Computed values

SiO₂ (Cc), under 6 GPa pressure | DFT (PBEsol) | calculated E_g^dir: 5.904 eV [experimental value: SiO2 (P42/mnm) at ambient pressure: optical gap = 8.75 eV (single crystal, 290 K, optical absorption threshold)]
Hf-Ti compound Hf₃Ti (Pm-3m) | DFT (PBEsol) | compression modulus: 110 GPa
VZrC2 (P-6m2) | DFT (PBEsol) | average volume per atom: 12.7 Å3/atom
rock-salt LiF, under 12 GPa pressure | GW (G0W0 from PBE) | calculated E_g^dir: 15.16 eV [experimental value: LiF (NaCl structure, Fm-3m) at ambient pressure: band gap = 13.6 eV]
C (R-3m) | rev-vdW-DF2 | average volume per atom: 8.9 Å3/atom [experimental value: C (Fd-3m): volume = 5.67 Å³/atom (283 K, diffraction)]
hafnium tantalum carbide (HfTaC₂) (P4/mmm) | PET-OMAD-S (machine-learned potential) | Voigt–Reuss–Hill shear modulus: 168.0 GPa | E_VRH: 416.9 GPa | highest zone-center phonon frequency of the computed cell: 631.6 1/cm | alloy formation enthalpy from the Fm-3m parent compounds TaC and HfC: -39.50 meV per atom | ν (Hill average): 0.240 | polycrystalline longitudinal sound velocity: 5.960 km s⁻¹ [experimental value: HfTaC2 (alloy, Fm-3m): Young's modulus = 523.8 GPa]
MgZnO2 (P3m1), +4.5% uniaxial strain along [0001] | HSE06@PBE | calculated E_g^dir: 3.438 eV [experimental value: MgZnO2 (alloy, P63mc): band gap = 4.5 eV (film)]
B2 RuZr (Pm-3m) | r2SCAN meta-GGA (remark: doubtful) | avg. Fermi velocity v_F: 6.779 10⁵ m/s